First-principles data

Task: estimate the LDA result for trigonal Ga2InN3 in P3m1.
Answer: compression modulus 177 GPa

Task: estimate the PBEsol result for tetragonal NbTiO4 in P-4m2 (at 1.5 GPa).
Answer: electronic density of states near the Fermi level (within about 0.2 eV) 0.705 states/eV per atom, spin polarization near the Fermi level 83.88 % and largest local spin magnetic moment μ_spin 0.353 Bohr magnetons

Q: What does PBEsol give for tetragonal Fe2KSb2 in I4/mmm (on the lattice of KFe2As2)?
A: The spin polarization near the Fermi level is -30.46 % and the largest local spin magnetic moment μ_spin is 1.509 Bohr magnetons.

Q: What does rev-vdW-DF2 give for orthorhombic GeSi3C4 in Pmm2 (at 4 GPa)?
A: The electronic density of states near the Fermi level (within about 0.2 eV) is 0.182 states/eV per atom.

Q: What does SCAN give for Sn3Hf3N8 in Imm2?
A: The theoretical Eg^dir is 1.510 eV.

Q: What does rev-vdW-DF2 give for orthorhombic Mo3WTe8 in Imm2 (-1.2% biaxial strain in the (001) plane)?
A: The theoretical Eg^dir is 0.906 eV.

As measured, RuCaO3 (Pnma) has a band gap of 0 eV (a metal, no gap).
Task: estimate the HSEsol result for orthorhombic RuCaO3 in Imma.
Answer: theoretical VBM–CBM gap 0.00 eV

Q: What does PBE give for cubic PtMnAs in F-43m?
A: The atomic volume is 18.3 Å³/atom.

Task: estimate the HSE03 result for Zn3GeO4 in R3m (+1.5% biaxial strain in the (0001) plane).
Answer: theoretical Eg^dir 1.701 eV

Q: What does PBE give for ZrVN2 in P-6m2 (remark: without LO-TO splitting)?
A: The top zone-centre optical mode is 643 cm-1.

Task: estimate the RPBE result for rhombohedral B2NP in R3m.
Answer: formation enthalpy -0.17 eV/atom

Task: estimate the HSE06@PBE result for a nanosheet of SnO.
Answer: ionization potential (IP) 6.01 eV